Computed values

Formula; Space group; System; measured; Theory; Result
NiHgAl4; R-3m; -1% biaxial strain in the (0001) plane; -; GGA-PBEsol; "lattice parameter a 4.096 Å; c lattice constant 21.33 Å; mass per unit volume 5.904 g/cm^3; average nearest-neighbour interatomic distance 2.431 Å; shortest Hg–neighbor distance in the first coordination shell 2.663 Å; maximum distance from Hg to its first-shell neighbors 2.859 Å"
AlInO3; R3; (0001) in-plane biaxial strain of +0.75%; -; GGA-PBEsol; "lattice parameter a 5.293 Å; c lattice constant 13.57 Å; mass per unit volume 5.742 g/cm^3; average nearest-neighbour interatomic distance 1.965 Å; shortest O–neighbor distance in the first coordination shell 1.913 Å; maximum distance from O to its first-shell neighbors 2.188 Å"
Cs3ZnCl5; I4/mcm; -3% uniaxial strain along [110]; unstrained Cs3ZnCl5 (I4/mcm): a = 9.242, c = 14.493 Å (292 K, diffraction); GGA-PBEsol; "lattice parameter a 8.996 Å; c lattice constant 14.57 Å; mass per unit volume 3.615 g/cm^3; average nearest-neighbour interatomic distance 2.769 Å; shortest Zn–neighbor distance in the first coordination shell 2.253 Å; maximum distance from Zn to its first-shell neighbors 2.257 Å"
Sr2HfRuO6; P4/mmm; at 5 GPa; -; GGA-PBEsol; "lattice parameter a 3.963 Å; c lattice constant 7.966 Å; mass per unit volume 7.311 g/cm^3; average nearest-neighbour interatomic distance 2.129 Å; mean distance between the ruthenium site and the 6 closest atoms 1.972 Å"
Ge2Bi2Te5; R3m; -; Ge2Bi2Te5 (trigonal, P-3m1): density = 7.17 g/cm³ (293 K, calculated from lattice parameters); rev-vdW-DF2; "lattice parameter a 4.288 Å; c lattice constant 53.95 Å; mass per unit volume 6.965 g/cm^3; average nearest-neighbour interatomic distance 2.989 Å; shortest Bi–neighbor distance in the first coordination shell 3.053 Å; maximum distance from Bi to its first-shell neighbors 3.290 Å"
MnAg4O3; Ama2; -; -; PBE+U; "lattice parameter a 7.918 Å; b-axis length 5.987 Å; c lattice constant 10.70 Å"
TaPtSe4; P2/m; at 1 GPa; -; PBE+D3(BJ); "lattice parameter a 5.650 Å; b-axis length 3.614 Å; c lattice constant 6.235 Å; mass per unit volume 9.026 g/cm^3; average nearest-neighbour interatomic distance 2.553 Å"
barium iron niobate (Ba2FeNbO6); Amm2; (001) in-plane biaxial strain of +1.6%; -; GGA-PBE; "lattice parameter a 8.556 Å; b-axis length 5.797 Å; c lattice constant 5.657 Å; mass per unit volume 6.147 g/cm^3; average nearest-neighbour interatomic distance 2.148 Å; shortest Nb–neighbor distance in the first coordination shell 1.949 Å"
Sn4S5Se3; Pm; Pm configuration, 50% heteroatomic pairs; -; r2SCAN+D3(BJ); "lattice parameter a 6.437 Å; b-axis length 3.724 Å; c lattice constant 12.16 Å; mass per unit volume 4.967 g/cm^3; average nearest-neighbour interatomic distance 2.604 Å; conventional unit-cell parameter β 90.36 deg"
Sn3SSe5; P3m1; uniaxial strain ε = -3% along [0001]; -; PBE+D3(BJ); "lattice parameter a 3.824 Å; c lattice constant 17.36 Å; mass per unit volume 5.915 g/cm^3; average nearest-neighbour interatomic distance 2.699 Å; shortest Se–neighbor distance in the first coordination shell 2.715 Å; maximum distance from Se to its first-shell neighbors 2.722 Å"
Co6MoNb; P-6m2; -; -; GGA-PBE; "lattice parameter a 5.132 Å; c lattice constant 4.113 Å; mass per unit volume 9.602 g/cm^3; average nearest-neighbour interatomic distance 2.490 Å; shortest Nb–neighbor distance in the first coordination shell 2.566 Å; maximum distance from Nb to its first-shell neighbors 2.580 Å"
TiMgGeO5; Amm2; -; -; GGA-PBEsol; "lattice parameter a 9.882 Å; b-axis length 3.678 Å; c lattice constant 9.731 Å; mass per unit volume 4.222 g/cm^3; average nearest-neighbour interatomic distance 1.882 Å; shortest Mg–neighbor distance in the first coordination shell 1.956 Å"
TaScSbP; P-6m2; -; -; GGA-PBEsol; "lattice parameter a 3.724 Å; c lattice constant 26.06 Å; mass per unit volume 8.036 g/cm^3; average nearest-neighbour interatomic distance 2.609 Å; shortest Sc–neighbor distance in the first coordination shell 2.583 Å; maximum distance from Sc to its first-shell neighbors 2.589 Å"
NiKP3O9; R3; -; a = 10.076, c = 6.962 Å (diffraction); GGA-PBE; "lattice parameter a 10.21 Å; c lattice constant 7.092 Å; mass per unit volume 2.604 g/cm^3; average nearest-neighbour interatomic distance 1.661 Å"
Ru2PtNi; Pmmm; -; -; r²SCAN; "lattice parameter a 2.666 Å; b-axis length 3.791 Å; c lattice constant 5.278 Å; mass per unit volume 14.19 g/cm^3; average nearest-neighbour interatomic distance 2.528 Å"
LuAlO3; Imma; -; LuAlO3 (Pnma): density = 8.4 g/cm³ (298 K, Ce-activated); r²SCAN; "lattice parameter a 5.167 Å; b-axis length 7.409 Å; c lattice constant 5.190 Å; mass per unit volume 8.355 g/cm^3; average nearest-neighbour interatomic distance 1.946 Å; shortest O–neighbor distance in the first coordination shell 1.875 Å"